Simulation summary

Measurements on ZnO (wurtzite, P63mc) find an electron affinity of 4.35 eV. Calculations on the (110) surface of ZnO (F-43m) (9.7 Å film) with PBEsol yield an electron affinity χ of 4.90 eV.

With RPBE, we obtain for 4H-Ge (0001) (6.7 Å film, hydrogen-capped) an electron affinity χ of 4.09 eV.

Calculations on a sheet of BiSbSTe2 (R3m) (1 layer) with r2SCAN+D3(BJ) (remark: doubtful) yield an electron affinity χ of 4.17 eV.

Measurements on MoTe2 (P63/mmc) find an electron affinity of 4.14 eV (film, 5.6 nm, UPS valence edge combined with the Tauc gap). Calculations on an atomically thin sheet of hexagonal MoTe2 (2 layers) with HSE03 yield an electron affinity χ of 3.74 eV.

Calculations on HgCd2F6 (100) (#71) (7.7 Å film) with PBE+D3 yield an electron affinity χ of 4.58 eV.

Calculations on an atomically thin sheet of MoSSe (#156) (4 layers) with SCAN (remark: doubtful) yield an electron affinity χ of 6.01 eV.

With r2SCAN+rVV10, we obtain for an atomically thin sheet of Li4OI2 (#139) (2 layers) an electron affinity χ of 1.19 eV.

Calculations on a sheet of Bi2S3 (R-3m) (3 layers) with LDA yield an electron affinity χ of 5.66 eV.

With PBE0@PBE, we obtain for an atomically thin sheet of Bi2Sb2SeTe2S3 an electron affinity χ of 4.52 eV.

When MoO3 (Pnma) is measured, the electron affinity is 6.4 eV. Calculations on an atomically thin sheet of MoO3-II (2 layers) with LDA yield an electron affinity χ of 7.12 eV.

Calculations on orthorhombic FeSe2 (010) (8.7 Å film) with r2SCAN (remark: doubtful) yield an electron affinity χ of 4.99 eV.

With revPBE+D3(BJ), we obtain for the (11-20) surface of LaLuCO (R3m) (3.6 Å film) an electron affinity χ of 1.70 eV.

With PBE, we obtain for Al6P4SbAs (010) (#8) (11.9 Å film) an electron affinity χ of 4.35 eV.

Calculations on the (11-20) surface of MgIn2TiN4 (P-6m2) (3.5 Å film) with PBE yield an electron affinity χ of 3.51 eV.

Calculations on InAgTe2 (11-20) (#160) (9.2 Å film) with PBE+D3(BJ) yield an electron affinity χ of 4.26 eV.

With optB88-vdW, we obtain for ordered Ge0.5Si0.5O2 (001) (#4) (14.3 Å film) an electron affinity χ of 5.69 eV.

With revPBE, we obtain for CdMgSSe (11-20) (#156) (8.3 Å film) an electron affinity χ of 3.69 eV.

With PBE+D3(BJ), we obtain for a sheet of ZrS2 (P-3m1) (2 layers) an electron affinity χ of 5.36 eV.

Calculations on ordered GaP0.6As0.4 (11-20) (#160) (5.9 Å film) with PBE yield an electron affinity χ of 4.80 eV.

Calculations on wurtzite MgTe (10-10) (#186) (15.8 Å film) with PBEsol+D3 yield an electron affinity χ of 3.44 eV.

Calculations on alpha-CsCl (110) (5.7 Å film) with PBEsol yield an electron affinity χ of 1.02 eV.

With rSCAN, we obtain for a (111) film of Mg2Ge (about 11 Å thick, with Ca for the outermost Mg) an electron affinity χ of 2.14 eV.

When Bi2Te3 (R-3m) is measured, the electron affinity is 5.2 eV. Calculations on an atomically thin sheet of Bi2Te3 (#166) (1 layer) with PBE+D3(BJ) yield an electron affinity χ of 4.30 eV.

With HSE06@PBE, we obtain for a sheet of ZrSe2 an electron affinity χ of 4.70 eV.